Simulation summary

MN15 gives AsSCl (P-1) (on the lattice of AsSBr) a calculated band-gap energy of 4.00 eV.

r²SCAN predicts that La2HfN2S2 (#139) has a calculated band-gap energy of 1.21 eV.

r²SCAN predicts that Sr2ZrPt3Sb4 (strontium zirconium platinum antimonide) (#115) (+1.2% biaxial strain in the (001) plane) has a calculated band-gap energy of 0.00 eV.

OFR2 predicts that Au2SiSTe2 (#42) (on the lattice of In2SiSTe2) has a calculated band-gap energy of 0.00 eV.

HSE06+D3(BJ) gives C18H12N6NiS4 (#2) (at 4 GPa) a calculated band-gap energy of 1.93 eV.

SCAN+rVV10 predicts that intermetallic Co3Pd2Pt3 (#156) has a calculated band-gap energy of 0.00 eV.

When unstrained YRh3B (Pm-3m) is measured, the band gap is 0 eV (a metal, no gap). HSE predicts that YRh3B (yttrium rhodium boride) (#221) (on the lattice of ScRh3B) has a calculated band-gap energy of 0.00 eV.

DSH predicts that LaKSeTe (#160) has a calculated band-gap energy of 2.95 eV.

HSE06+D3(BJ) gives As2TeSeBr2 (#1) a calculated band-gap energy of 0.96 eV.

HSE predicts that CoPt3Ni2V3 (Imm2) has a calculated band-gap energy of 0.00 eV.

GGA-PBEsol gives Sr3Fe2O5 (strontium iron oxide) (#65) a calculated band-gap energy of 0.00 eV.

HSE predicts that InSbF6 (C2/m) has a calculated band-gap energy of 4.23 eV.